DFT results

According to HSE, Sc3ZnAl2 in P4/mmm has a lowest zone-center optical phonon frequency (negative if imaginary) of 120.2 cm^-1.

According to GGA-PBEsol, TiAs in P-6m2 (-3% biaxial strain in the (0001) plane) has a net magnetization of 0.3 μB per atom.

According to RPA@r2SCAN, trigonal AlHgSCl in P3m1 has a heat of formation of -1.2 eV atom⁻¹.

At the GGA-PBEsol level, tetragonal AlAg2BSe4 in I-4 shows a heat of formation of -0.3 eV atom⁻¹.

According to r²SCAN, Pt2Si in I4/mmm (+1% uniaxial strain along [001]) has a cell parameter a of 3.931 Å, a c-axis lattice parameter of 6.020 Å, a density of 14.93 g/cm^3, a nearest-neighbor distance averaged over all atoms of 2.476 Å, a distance from platinum to the closest atom in its first coordination shell of 2.476 Å and a longest Pt bond length in the first coordination shell of 3.010 Å. As measured, unstrained Pt2Si (I4/mmm) has a = 3.933, c = 5.91 Å and a density of 16.268 g/cm³ (X-ray).

According to PET-OMAD-S (machine-learned potential), hexagonal AuCaP in P6_3/mmc has an isotropic shear modulus μ (Hill approximation) of 39.48 GPa, a Young's modulus (Voigt–Reuss–Hill average) of 100.4 GPa, a stiffness matrix element C11 of 169.9 GPa, a stiffness matrix element C12 of 72.93 GPa, a stiffness matrix element C13 of 37.03 GPa and a stiffness matrix element C33 of 83.01 GPa.

According to SG4, rock-salt PbTe in Fm-3m (+3.6% uniaxial strain along [111]) has an energy difference ΔE with respect to the unstrained lattice of 5.157 meV per atom and a σ (uniaxial, tension positive) of 1.436 GPa.

According to r²SCAN, KNa2H3 in Immm has a mean atomic volume of 17 Å³ per atom.